First-principles data

r2SCAN+rVV10 predicts that rhombohedral Na4BaTe3 (sodium barium telluride) in R-3m, no. 166 has a formation energy of -1.36 eV per atom. r2SCAN+rVV10 predicts that YAl3Se6 in C2/c has a formation energy of -1.27 eV per atom. DFT (r2SCAN) gives rhombohedral Mn3MoO6 (manganese molybdenum oxide) in R3, no. 146 a formation energy of -2.04 eV per atom. r2SCAN+rVV10 gives GeS2 in Cc a formation energy of -0.19 eV per atom. Experiment gives GeS2 (P21/c) a formation enthalpy of -125 kJ/mol, or -0.431 eV per atom (at 298 K, by fluorine bomb calorimetry). r2SCAN+rVV10 gives B3 MgSe a formation energy of -1.45 eV per atom. Experimentally, MgSe (NaCl type (B1), Fm-3m) has a formation enthalpy of -272 kJ/mol (298 K). r2SCAN+U predicts that tetragonal CuAl2O4 (copper aluminum oxide) in I-42d, no. 122 has a formation energy of -2.53 eV per atom. Experimentally, CuAl2O4 (Fd-3m) has a formation enthalpy of -1823 kJ/mol (298 K). DFT (r2SCAN) gives rhombohedral GaGe2Sb in R3m, no. 160 a formation energy of -0.06 eV per atom. r2SCAN+U gives triclinic B2CoO5Zn in P-1, no. 2 a formation energy of -2.15 eV per atom. DFT (r2SCAN) predicts that In3SbS4 in P21/m has a formation energy of -0.64 eV per atom. r2SCAN+U gives tetragonal Cu2O4Si in P4_2/nnm, no. 134 a formation energy of -1.70 eV per atom. r2SCAN+rVV10 predicts that NiSe4 in P2/m has a formation energy of -0.17 eV per atom. DFT (r2SCAN) predicts that tetragonal ordered Ba0.5Ca0.5SnSb2 in P4/mcc, no. 124 has a formation energy of -0.58 eV per atom. DFT (r2SCAN) gives PdV2S6 in P-31m a formation energy of -0.70 eV per atom. DFT (r2SCAN) predicts that rhombohedral CaZnSn2 intermetallic in R-3m, no. 166 has a formation energy of -0.41 eV per atom. DFT (r2SCAN) gives monoclinic Hf5Fe2Cu intermetallic in Cm, no. 8 a formation energy of -0.06 eV per atom. r2SCAN+U predicts that monoclinic Fe3GaVO8 (iron gallium vanadium oxide) in Cm, no. 8 has a formation energy of -1.94 eV per atom. r2SCAN+rVV10 predicts that Cu5Se3 in P-3m1 has a formation energy of -0.13 eV per atom. r2SCAN+U gives orthorhombic Ba2BiCoO5 (barium bismuth cobalt oxide) in Pna2_1, no. 33 a formation energy of -2.10 eV per atom. DFT (r2SCAN) gives orthorhombic ScRuSn2 intermetallic in Immm, no. 71 a formation energy of -0.45 eV per atom. DFT (r2SCAN) predicts that triclinic Ca6Ir4Mg3MnNa2O24 in P-1, no. 2 has a formation energy of -2.09 eV per atom. DFT (r2SCAN) predicts that rhombohedral PuCmFe4 in R-3m, no. 166 has a formation energy of 0.02 eV per atom. DFT (r2SCAN) predicts that triclinic Ba3RuP3 (barium ruthenium phosphide) in P-1, no. 2 has a formation energy of -1.14 eV per atom. r2SCAN+U gives triclinic In2CrO3 (indium chromium oxide) in P-1, no. 2 a formation energy of -1.74 eV per atom. DFT (r2SCAN) gives triclinic Mn2Al13 intermetallic in P-1, no. 2 a formation energy of -0.06 eV per atom.